Simulation summary

Calculations on Li₂ZrWO₆ (R3) ((0001) biaxial strain, ε = -4.5%) with PBE yield a relative change in the (0001) interplanar spacing of 3.042 %.
With SCAN, we obtain for Ga₄Al₄N₇Sb (Cm) a calculated E_gap of 0.00 eV.
Calculations on EuRh₃Ge₂ (Imma) with PBE+U yield an average volume per atom of 17.8 Å^3/atom.
With SevenNet-0+D3(BJ) (machine-learned potential), we obtain for WMoSe2Te2 (P-6m2) (-1.5% biaxial strain in the (0001) plane) a strain energy per atom of 5.768 meV atom⁻¹ and an average in-plane stress (tensile positive) of -2.819 GPa.
Calculations on BaCaSb4O12 (P-31m) with PBEsol (remark: without LO-TO splitting) yield a highest optical phonon frequency at Γ of 675 cm^-1.
Calculations on CaZn2P2 (P-3m1) with PBEsol yield an average volume per atom of 18.5 Å^3/atom. In the lab, CaZn2P2 (P-3m1) shows a volume of 19.31 Å³/atom (diffraction).
With PBE0, we obtain for wurtzite AlAs (P63mc) (-3% biaxial strain in the (10-10) plane, other dimensions held) a calculated E_gap of 2.82 eV. Experimentally, unstrained AlAs (zincblende, F-43m) has a band gap of 2.13 eV (300 K).
Calculations on Al₃PSb₂ (I4̄m2) with RPBE (remark: without LO-TO splitting) yield a highest optical phonon frequency at Γ of 375 cm^-1.